Computed values

crystal, space group, system, method, remark, result, measured
Al8IrTiHf, "I4/mmm, no. 139", -, PET-OMat-S (machine-learned potential), -, formation energy -0.49 eV per atom, -
Al2In3Ti3 (10-10), "P-62m, no. 189", slab thickness = 12.8 Å, r2SCAN meta-GGA, -, mean distance to the nearest neighbour 2.768 Å; distance between the film's outermost nuclei 11.15 Å; shortest distance between two atoms 2.652 Å, -
MnFe3PtPd, -, "(110) film, about 8 Å thick (on the ordered crystal's own axes), with Ni for the outermost Mn", r2SCAN meta-GGA, -, density of states within about 0.2 eV of the Fermi level 0.609 states/eV per atom; spin polarisation near the Fermi level -53.45 %; largest spin moment on one atom 3.675 μB, -
Al4Cr2Zr (101), "I4/mmm, no. 139", slab thickness = 7.9 Å, DFT (PBEsol), -, surface energy 1.80 J/m², -
Co4Se5S3, "R3, no. 146", -, r2SCAN meta-GGA, -, density of states within about 0.4 eV of the Fermi level 0.747 states/eV per atom, -
VCaB4, "P6/mmm, no. 191", -, PET-MAD-S 1.6 (machine-learned potential), -, bulk modulus 172 GPa, -
GaIn3Se3S, "Pm, no. 6", "2D form, 1-layer", r²SCAN+D4, -, cleavage energy 0.22 J/m², -
AgPS (100), "Pnma, no. 62", slab thickness = 11.8 Å, HSE06 hybrid DFT, -, surface energy 0.19 J/m², -
Ga5NAs4 (100), "Imm2, no. 44", slab thickness = 3.8 Å, BEEF-vdW, doubtful: it includes the strain energy of another functional's geometry, surface energy 0.39 J/m², -
Bi4Pt3Te2 (10-10), "P31m, no. 157", slab thickness = 18.3 Å, HISS, -, work function 4.83 eV, -
cassiterite (tin dioxide), -, "(101) surface plane, slab thickness = 5.3 Å", SCAN, -, ionization potential 7.58 eV, "SnO2 (rutile, P42/mnm): ionisation energy = 8.5 eV"
MoSi2O6, "C2/c, no. 15", "Cu_i (q = 0) defect, supercell of 36 atoms", DFT (PBEsol), -, largest shift of a host atom 0.149 Å, -